First-principles data

| formula | space group | theory | mean atomic volume [Å3/atom] | experimental value |
|---|---|---|---|---|
| hafnium gallium antimonide Hf6GaSb2 | #189 | DFT-r2SCAN | 21 | - |
| intermetallic Ca2Rh2Sn3 | #12 | DFT-r2SCAN | 22 | - |
| wurtzite CuH | - | DFT-r2SCAN | 8 | volume 8.36 Å³/atom (diffraction) |
| Y2Rh3Cu | R-3m | DFT-r2SCAN | 17 | - |